First-principles data

DFT (PBE) predicts that In<sub>2</sub>AsSb (space group Pmn2<sub>1</sub>) has a formation energy from the elements of -0.2 eV per atom.
PET-MAD-S 1.6+D3(BJ) (machine-learned potential) gives rock-salt CaS (space group Fm-3m) a mean atomic volume of 23 Å^3/atom. Measurements on it find a volume of 23.03 Å³/atom (diffraction).
DFT (r2SCAN) predicts that the (0 0 1) surface plane of FeSi-type PtGa (slab thickness = 9.9 Å) (remark: doubtful: it includes the strain energy of another functional's geometry) has a specific surface energy of 1.1 J/m^2.
DFT (PBEsol) gives a neutral Pd monovacancy (VPd) in PdNi (space group P-6m2) (simulation box of 36 atoms) an avg. 1NN radial relaxation around the defect (+ outward, − inward) of -0.058 Å and a maximum displacement of a host atom from its unrelaxed position of 0.065 Å.
DFT (PBE) gives a neutral Li interstitial defect (Li<sub>i</sub>) in SiC (silicon carbide) (space group I-4m2) (+1% biaxial strain in the (001) plane, 32-atom supercell) a maximum displacement of a host atom from its unrelaxed position of 0.089 Å.
SCAN predicts that Sn<sub>2</sub>Ge<sub>3</sub>Si<sub>7</sub> (space group P3m1) has an electronic density of states near the Fermi level (within about 0.4 eV) of 0.093 states/eV per atom.
Stillinger-Weber (force field) predicts that Cd<sub>2</sub>ZnTe<sub>3</sub> (space group Pm) has a bulk modulus of 46 GPa.
HSE06@PBE predicts that the (0 0 1) surface plane of sodium sulfate (V) (slab thickness = 6.2 Å) has a calculated direct gap E<sub>g</sub>,dir of 6.358 eV.
DFT (PBEsol) predicts that P incorporated on the O sublattice (PO) (site 3 of 6) in Mg<sub>3</sub>InGaO<sub>6</sub> (space group R3m) (1-in-18 replacement) has a lattice parameter a of 3.363 Å, a lattice parameter c of 41.56 Å, a mean distance between the dopant and its 4 nearest neighbours of 2.426 Å and a ΔV/V (per-atom volumes) of 4.483 %.
DFT (LDA) gives Cs<sub>2</sub>SnF<sub>6</sub> (cesium hexafluorostannate) (space group P-3m1) (remark: doubtful: it includes the strain energy of another functional's geometry) a formation energy from the elements of -3.0 eV per atom.
DFT (r2SCAN) predicts that Ta<sub>4</sub>Nb<sub>3</sub>MoC<sub>6</sub> (space group Pm) has an electronic density of states near the Fermi level (within about 0.4 eV) of 0.291 states/eV per atom and an excess enthalpy over a mechanical mixture of R3m Ta<sub>2</sub>Nb<sub>2</sub>C<sub>3</sub> and R3m Ta<sub>2</sub>Mo<sub>2</sub>C<sub>3</sub> of -44.06 meV per atom.
DFT (PBE) gives a neutral S vacancy in a sheet of WS2 (36-atom cell) a VBM depth below vacuum of 5.5 eV.
r2SCAN+rVV10 predicts that a neutral Ga vacancy (site 1 of 2) in Sc3InGa2N6 (space group P3m1) (48-atom cell, from the pure elements) (remark: doubtful: the cell isn't fully relaxed) has a defect formation enthalpy ΔH<sub>f</sub> of 6.0 eV.
RPBE+D3 predicts that P incorporated on the S sublattice (PS) (site 2 of 2) in 4H-tin disulfide (1-in-16 replacement) has a largest on-site spin moment of 0.502 Bohr magnetons.
DFT (r2SCAN) gives a neutral Mo-on-Nb antisite in TaNb2MoAl12 (space group Pmmm) (32-atom cell) an electronic density of states near the Fermi level (within about 0.4 eV) of 0.312 states/eV per atom.
DFT (PBE) gives WP<sub>2</sub> (tungsten diphosphide) (space group Cmc2<sub>1</sub>) a formation energy from the elements of -0.4 eV per atom.